Calculated properties

CuAu-ordered Ga2PAs (space group P-4m2); r2SCAN+D3(BJ); Debye temperature ΘD from the average sound velocity: 396.4 K
NbWSe4 (space group Cmmm); PET-OMAD-S (machine-learned potential); frequency of the lowest Γ-point optical mode (negative values denote imaginary frequencies): 15.97 cm-1
SrCaPI (space group Pmm2, orthorhombic); MACE-MPA-0 (machine-learned potential); bulk modulus: 30 GPa
As2Te3, nanosheet, uniaxial strain of -1.5% parallel to the shortest primitive vector; DFT-HSE06; EA: 3.8 eV
3C-SiC (space group F-43m, cubic); DFT-r2SCAN (remark: doubtful: it includes the strain energy of another functional's geometry); energy per atom referenced to the P63mc structure: 0.21 meV atom⁻¹
Ga2CS (space group R3m, rhombohedral), -2% uniaxial deformation along [0001]; DFT-PBEsol; mean transverse strain ε_trans: 0.313 %
ordered Ge1.5Si1.5N4 (space group R-3m, rhombohedral), +1.5% biaxial strain parallel to (0001), zero out-of-plane strain; PBE+D3(BJ); directionally averaged hole effective mass (harmonic mean): 0.861 m0; E(ε) − E(0): 8.485 meV atom⁻¹; mean in-plane normal stress in the tension-positive convention: 9.758 GPa
tantalum hafnium nitride TaHfN2 (space group Imm2, orthorhombic); PET-OMAD-S (machine-learned potential); ΔEf: -1.5 eV/atom
Cu2InAlO4 (space group P-3m1), -1% uniaxial strain along [0001]; DFT-PBE; cell volume per atom: 12 Å3/atom
MnFeNi6 intermetallic (space group P4/mmm, tetragonal), (100) biaxial strain, ε = +1%; DFT-PBE (remark: doubtful); mean in-plane normal stress in the tension-positive convention: 2.352 GPa
lithium silver antimonide Li2AgSb (space group Cmcm, orthorhombic); HSE06@PBE; calculated band-gap energy: 0.6 eV
villiaumite (NaF); DFT-r2SCAN; calculated band-gap energy: 7.4 eV [experiment: band gap = 11.5 eV]
SnSSe (space group Cm), +2.4% biaxial strain in the (100) plane; HSE06@PBE; calculated Eg (direct): 1.323 eV
TiO2(B), +1.2% uniaxial deformation along [001]; DFT-PBE; cell parameter a: 12.26 Å; cell parameter along the b axis: 3.751 Å; c-axis lattice parameter: 6.705 Å; crystallographic density Dx: 3.607 g/cm3; avg. NN distance rNN: 1.864 Å; shortest center-to-vertex distance in the Ti coordination polyhedron: 1.780 Å [experiment: TiO2 (C2/m): a = 12.179, b = 3.741, c = 6.525 Å (powder, diffraction, on the paper's own axes); unstrained TiO2 (TiO2(B), monoclinic, C2/m): density = 3.73 g/cm³]
NiAl2 intermetallic (space group Immm, orthorhombic); DFT-PBE; maximum distance from Ni to its first-shell neighbors: 2.732 Å
B82 Ni2In; DFT-r2SCAN; ΔEf: 0.0 eV/atom